Calculated properties

Within PBE0-1/3, ScSiO (R-3m) (on the lattice of YSiO) is found to have a calculated bandgap energy of 1.9 eV.
NaScTi2O6 (R3) (on the lattice of NaScPb2O6) was studied in DFT (PBEsol) (remark: doubtful), where its conduction-band effective mass equals 2.78 mₑ.
Te2As2Se (R-3m) was studied in r2SCAN+D3(BJ), where its heat of formation equals 0.0 eV atom⁻¹.
Within r2SCAN meta-GGA, Ag2B (P63/mmc) is found to have an average DOS within approximately ±0.2 eV of the Fermi level of 0.350 states/eV per atom, a modulus of rigidity (Hill average) of 30.81 GPa, a VRH-averaged elastic modulus E of 84.66 GPa, a stiffness matrix element C11 of 129.8 GPa, a stiffness matrix element C12 of 90.65 GPa and a stiffness matrix element C13 of 103.6 GPa.
Within MACE-MPA-0 (machine-learned potential), Be2Zn2STe3 (Pmm2) (at 1.5 GPa) is found to have a volume of 23 Å^3/atom.
Within r2SCAN meta-GGA, PtIn3 (I4/mmm) is found to have a calculated density of 10.72 g cm⁻³, a ⟨d_NN⟩ of 3.087 Å, a lattice parameter a of 4.384 Å, a c-axis lattice parameter of 8.695 Å and a mean distance d_avg of the 12 nearest atoms from the In site of 3.092 Å.
SiH3Cl (Cmc21) was studied in r2SCAN+D3(BJ), where its volume equals 16 Å^3/atom.
Within PBEsol+DMFT, BiCrSe2 (R-3m, rhombohedral) is found to have a largest screened d-shell local moment in the paramagnetic phase of 3.198 μ_B and a maximum instantaneous local moment of a d shell of 3.417 μ_B.
Within rev-vdW-DF2, Sn3HfS4Se2Te2 (Cm, monoclinic) (-0.8% equibiaxial strain in (001)) is found to have a volume of 26 Å^3/atom.
Within PET-OMat-S (machine-learned potential), Pb3FeMn2 (Cmmm, orthorhombic) is found to have a lowest zone-center optical phonon frequency (negative if imaginary) of 43.12 cm⁻¹.
Within DFT (PBEsol), LuPt3Ge (P4mm) is found to have a volume of 18 Å^3/atom.
Ga2In2B4AsP7 (P1, triclinic) (P1 atomic arrangement with 17% mixed pairs) was studied in PET-OMat-S (machine-learned potential) (remark: doubtful: a label or description may not fit the structure that was computed), where its heat of formation equals -0.1 eV atom⁻¹.
CrNi5P (P4/mmm) was studied in DFT (PBEsol), where its heat of formation equals -0.2 eV atom⁻¹.
Ga2AgCuW4 (Pm, monoclinic) (+3% equibiaxial strain in (001)) was studied in HSEsol, where its average DOS within approximately ±0.2 eV of the Fermi level equals 0.323 states/eV per atom, its strain energy equals 24.21 meV per atom and its mean biaxial stress (tension positive) equals 8.743 GPa.
Within r2SCAN meta-GGA, InHf2Ge (P4/mmm, tetragonal) is found to have an average DOS within approximately ±0.2 eV of the Fermi level of 0.334 states/eV per atom and a Fermi velocity averaged over the Fermi surface of 6.116 10⁵ m/s.
Within HSE06 hybrid DFT, Ag3Ir2Sc3 (P-62m, hexagonal) is found to have a heat of formation of -0.6 eV atom⁻¹.
NiPt2Mn3Fe2 (Pmm2, orthorhombic) was studied in DFT (PBEsol) (remark: doubtful), where its average DOS within approximately ±0.2 eV of the Fermi level equals 1.052 states/eV per atom.
Mn5Si2Al (I4/mmm, tetragonal) was studied in r2SCAN meta-GGA, where its magnetic moment equals 0.7 Bohr magnetons per atom.
Within DFT (PBEsol), Sc6SnGeS4 (C2/m) (+2% uniaxial strain along [010]) is found to have a volume of 19 Å^3/atom.
Within r2SCAN-L, Zn9Ni2Au (P4/mmm) is found to have a volume of 14 Å^3/atom.
Within HSE06+D3, C2H5O3Re (P21/c, monoclinic) (P = 3 GPa) is found to have a volume of 10 Å^3/atom. As measured, C2H5O3Re (P21/c) at ambient pressure has a volume of 11.16 Å³/atom (150 K, diffraction).
β-WSi2 (ε_[1-100] = -1.6%, uniaxial) was studied in r2SCAN meta-GGA, where its mean ε_trans equals 0.313 %.
Cr3HfC2N2 (R-3m, rhombohedral) was studied in DFT (PBEsol) (remark: not the ground state; doubtful), where its volume equals 9 Å^3/atom.
CuAg3S2 (I41/a, tetragonal) was studied in DFT-LDA (remark: doubtful: it includes the strain energy of another functional's geometry), where its heat of formation equals -0.1 eV atom⁻¹.
Within HSE12, BiTi (P213, cubic) is found to have a volume of 21 Å^3/atom.
Within r2SCAN meta-GGA, In2NBi (P4/nmm, tetragonal) is found to have an average DOS within approximately ±0.2 eV of the Fermi level of 0.404 states/eV per atom.
Within HLE17, Sr2Ca2AsBiO (I4mm, tetragonal) (+3% equibiaxial strain in (110)) is found to have a median ħω of optical transitions of 3.865 eV.
IrRu3WSi5 (P4mm, tetragonal) was studied in DFT (PBEsol), where its heat of formation equals -0.5 eV atom⁻¹.
VInCd2As4 (I-4, tetragonal) (-0.75% equibiaxial strain in (001)) was studied in DFT (PBEsol), where its volume equals 26 Å^3/atom.
ordered Ca0.5Ba0.5InCl3 (R3, rhombohedral) was studied in HSE06 hybrid DFT, where its heat of formation equals -1.9 eV atom⁻¹.
La3O (P6322, hexagonal) was studied in optPBE-vdW, where its heat of formation equals -1.5 eV atom⁻¹.
InSc2YP (P4/mmm, tetragonal) was studied in mBEEF, where its average DOS within approximately ±0.2 eV of the Fermi level equals 0.456 states/eV per atom.